Within revTPSS, MoRuIrO₆ (#156) (ε_biax = +1% in the (0001) plane) is found to have a net spin moment of 0.21 Bohr magnetons per atom.
Within DFT-PBEsol, Ba₂Zn (#140) is found to have an E_form of -0.06 eV atom⁻¹.
Within DFT (LDA), Sc₂TiGaC (#123) is found to have an E_form of -0.69 eV atom⁻¹.
Hf5SnSe12 (F222) was studied in DFT-PBEsol, where its compression modulus equals 41 GPa.
tetradymite-type Te₂Bi₂Se (#166) was studied in PBEsol+D3, where its E_form equals -0.31 eV atom⁻¹. Measurements on it find a formation enthalpy of -102 kJ/mol, or -0.211 eV per atom (at 298 K, by electromotive force measurements).
ScV₃Ru₄ (#123) was studied in MACE-MPA-0 (machine-learned potential), where its compression modulus equals 226 GPa.
Y₂AlInO₆ (#8) (ε_biax = -1% in the (100) plane) was studied in DFT-r2SCAN, where its average volume per atom equals 12.6 Å3/atom.
Within sX-LDA, GaBP2 (P3m1) (+2.4% biaxial strain in the (10-10) plane) is found to have a calculated Eg of 0.33 eV.
Within BLYP, TaRu₂Al (#225) (lattice parameters set to TaCo₂Al values) is found to have a density of states N(E) averaged over approximately EF ± 0.2 eV of 0.046 states/eV per atom.
Lu₃Ni₂Au (#123) was studied in MACE-MPA-0 (machine-learned potential), where its softest optical mode frequency at q = 0 (negative if unstable) equals 29.25 cm-1.
Hf₂Ti₂Ru (#166) was studied in HISS, where its density of states N(E) averaged over approximately EF ± 0.2 eV equals 0.318 states/eV per atom, its arithmetic mean of the Voigt and Reuss shear moduli equals 102.6 GPa, its isotropic Young's modulus in the Voigt–Reuss–Hill (VRH) scheme equals 252.8 GPa, its C11 equals 290.1 GPa, its C12 equals 93.91 GPa and its C13 equals 78.42 GPa.
SnSi₆C (#6) (-2.25% (100) biaxial strain, out-of-plane dimension fixed) was studied in DFT-PBEsol, where its E(ε) − E(0) equals 14.65 meV/atom and its average in-plane stress (σxx + σyy)/2 (tensile > 0) equals -5.971 GPa.
Within DFT-HSE06, Cd3Zn2Se4Te (Cm) (at 4 GPa) is found to have a softest optical mode frequency at q = 0 (negative if unstable) of 34.02 cm-1.
Within HSE12, Mg₄CuAl (#97) is found to have a calculated Eg of 0.00 eV.
MgMo₂O₄ (#227) (9 GPa) was studied in DFT-r2SCAN (remark: without LO-TO splitting), where its highest Γ-point phonon frequency equals 794 cm-1.
MoTaO₄ (#113) was studied in vdW-DF2, where its average volume per atom equals 12.2 Å3/atom.